First-principles data

Calculations on AlB2-type TiB$_2$ with r2SCAN+D3(BJ)-ATM yield a density of states within about 0.4 eV of the Fermi level of 0.120 states/eV per atom. With DFT-PBEsol, we obtain for the α-quartz GeO$_2$(0001) surface (film 9.5 angstroms in thickness) a surface energy of 0.67 J/m2. With DFT-PBEsol, we obtain for a substitutional As impurity at the C site in cubic In$_4$CN$_3$ [Pm$\bar{3}$m, cubic] (substituted fraction x = 1/4) a substitution energy of -0.91 eV. In experiments on bulk Sb2SeTe2 (alloy, R-3m), the band gap is 0.38 eV (4.2 K, infrared transmission). Calculations on a 2D sheet of rhombohedral Sb$_2$SeTe$_2$ [R$\bar{3}$m, rhombohedral] (thickness of 3 layers) with r2SCAN+rVV10 yield a calculated band gap of 0.51 eV.